Computed values

Zn2InAl3O8 (R-3m); r2SCAN+D3(BJ); CBM effective mass 0.33 m₀
Sn$_{2}$HfS$_{5}$Se, freestanding sheet; optB88-vdW (remark: doubtful); E$_{vac}$ − E$_{CBM}$ 6.02 eV
Ir$_{4}$CuFeSe$_{8}$ (F$\bar{4}$3m), [001] axis strained uniaxially by +1%; DFT (PBE) (remark: not the ground state); density 8.804 g/cm^3; nearest-neighbor distance averaged over all atoms 2.470 Å; shortest bond length from Se to its first coordination sphere 2.449 Å; d$_{max}$ from Se to its first coordination shell 2.529 Å; mean transverse strain ε$_{trans}$ -0.305 %
wurtzite InP (P63mc); DFT (PBE); second-order elastic constant C$_{33}$ 119.3 GPa; second-order elastic constant C$_{44}$ 25.79 GPa; ν (Hill average) 0.278; empirically estimated Vickers hardness 4.671 GPa; polycrystalline longitudinal sound velocity 4.687 km s⁻¹; transverse acoustic velocity v$_{T}$ in polycrystalline form 2.599 km s⁻¹ [expt.: InP (F-43m): longitudinal speed of sound 5.13 km/s; InP (sphalerite, F-43m): Vickers hardness 435 kgf/mm² (square pyramid, H50 load); InP (zincblende, F-43m): Poisson's ratio 0.369 (300 K, stress and strain within {111} plane; derived from measured elastic constants, ultrasonic wave velocity), transverse speed of sound 3.103 km/s (300 K, one of two shear modes)]
dirubidium oxide (R$\bar{3}$m); GW (G0W0 from PBE); calculated min. direct gap 0.754 eV
Zr$_{3}$HfS$_{8}$ (P$\bar{4}$m2); DFT (PBE) (remark: doubtful); mean clamped-ion dielectric constant 13.34; polarization-averaged long-wavelength refractive index 3.653
Sn$_{2}$SiGeO$_{8}$ (Pmmm), +1% biaxial strain parallel to (001); DFT (PBEsol); d$_{max}$ from Si to its first coordination shell 1.930 Å; strain component in the direction normal to (001) -0.367 %
Mn$_{3}$MgLi$_{2}$O$_{8}$ (R$\bar{3}$m), -0.8% biaxial strain parallel to (0001); DFT (PBE); length of lattice vector a 5.729 Å; c-axis lattice parameter 14.72 Å; density 3.940 g/cm^3; nearest-neighbor distance averaged over all atoms 1.924 Å; shortest bond length from Mg to its first coordination sphere 2.062 Å; d$_{max}$ from Mg to its first coordination shell 2.062 Å
Co$_{2}$Rh (P$\bar{3}$m1), -1% biaxial strain parallel to (0001); SevenNet-l3i5 (machine-learned potential); strain energy 2.366 meV per atom; average in-plane stress (tensile positive) -3.404 GPa
Sn$_{2}$K$_{2}$Se$_{5}$ (C2/c); DFT (PBEsol); CBM effective mass 0.21 m₀
ZnBaOSe (Pm), +3% biaxial strain parallel to (001); DFT (PBE); calculated band gap 1.13 eV
Ga5As4Sb (R3m), -3% biaxial strain in the (10-10) plane; DFT (PBE); volume per atom 24.0 A^3/atom
osmium monosilicide (Pm$\bar{3}$m), [110]–[001] shear strain: +1.5%; optB88-vdW; strain energy 0.720 meV per atom; shearing stress (τ) 1.251 GPa
trigonal Te (P3121), -2% biaxial strain in the (0001) plane; r2SCAN+D4; lowest optical phonon frequency at Γ (imaginary shown as negative) 87.08 cm^-1
AlGaSb$_{2}$ (P3m1); DFT (LDA) (remark: without LO-TO splitting); highest optical phonon frequency at Γ 324 cm^-1
Al$_{2}$PAs (R3m); DFT (LDA); calculated band gap 1.24 eV
NiAg (R-3m); vdW-DF2; volume per atom 16.0 A^3/atom
trigermanium tetranitride (I$\bar{4}$3d); DFT (PBE); calculated band gap 1.93 eV
AuNiNdSi$_{3}$ (P$\bar{6}$m2); MACE-MPA-0 (machine-learned potential); formation energy from the elements -0.40 eV atom⁻¹
niobium dioxide fluoride (P4/mmm); PBE0@PBE; calculated band gap 3.66 eV [expt.: NbO2F (alloy, Pm-3m): band gap 3.1 eV (diffuse reflectance)]
CdNi2SiO6 (P-3m1); PET-OMat-S (machine-learned potential) (remark: doubtful: it relaxed to a cell whose proportions differ from the given one's by over 8%); second-order elastic constant C$_{11}$ 26.49 GPa; second-order elastic constant C$_{12}$ 205.4 GPa; second-order elastic constant C$_{13}$ 98.02 GPa; second-order elastic constant C$_{33}$ 212.0 GPa; second-order elastic constant C$_{44}$ 38.59 GPa
AgLiF$_{2}$ (R$\bar{3}$m); PBE+D3; calculated min. direct gap 3.006 eV
tetragonal LaOCl (P4/nmm); DFT (PBE); length of lattice vector a 4.127 Å; c-axis lattice parameter 6.991 Å; density 5.308 g/cm^3; nearest-neighbor distance averaged over all atoms 2.662 Å [expt.: a = 4.11, c = 6.86 Å (PbFCl type), density 5.41 g/cm³ (PbFCl type, X-ray density from lattice constants, X-ray diffraction)]
Cd$_{2}$SeS (Pmn2$_{1}$), +1.5% biaxial strain parallel to (001); DFT (r2SCAN); CBM effective mass 0.12 m₀
Ni4Ti4Ge7 (I4/mmm); DFT (PBE); formation energy from the elements -0.51 eV atom⁻¹
Ti$_{2}$AlAuO$_{6}$ (Pmm2), pressurized to 15 GPa; DFT (PBE) (remark: doubtful); CBM effective mass 2.05 m₀
SnGeO$_{4}$ (Cmmm), [010]–[001] shear strain: +1.5%; rigid-ion Morse (force field); lowest optical phonon frequency at Γ (imaginary shown as negative) 164.8 cm^-1
lead metastannate (Pm$\bar{3}$m), pressurized to 20 GPa; DFT (r2SCAN); volume per atom 12.3 A^3/atom [expt.: PbSnO3 (Fd-3m) at ambient pressure: volume 15.39 Å³/atom (diffraction)]
defect chalcopyrite mercury selenogallate (I$\bar{4}$), [001] axis strained uniaxially by -1.5%; DFT (LDA); calculated band gap 0.87 eV [expt.: unstrained HgGa2Se4 (I-4): band gap 1.95 eV (300 K, unpolarized, optical absorption)]
Zn$_{2}$Mg$_{2}$SeTe$_{3}$ (Pm), +1% biaxial strain parallel to (001); DFT (PBEsol); d$_{max}$ from Se to its first coordination shell 2.606 Å; strain component in the direction normal to (001) -0.697 %
bcc indium metal; DFT (r2SCAN); density of states N(E) averaged over approximately E$_{F}$ ± 0.2 eV 0.453 states/eV per atom; mean Fermi velocity ⟨v$_{F}$⟩ 15.57 10⁵ m/s
Al$_{2}$GaYN$_{4}$ (P2/m); DFT (PBEsol); density 5.497 g/cm^3; nearest-neighbor distance averaged over all atoms 2.089 Å; length of lattice vector a 5.227 Å; unit-cell edge length b 3.086 Å; c-axis lattice parameter 5.307 Å; conventional unit cell angle β 108.6 °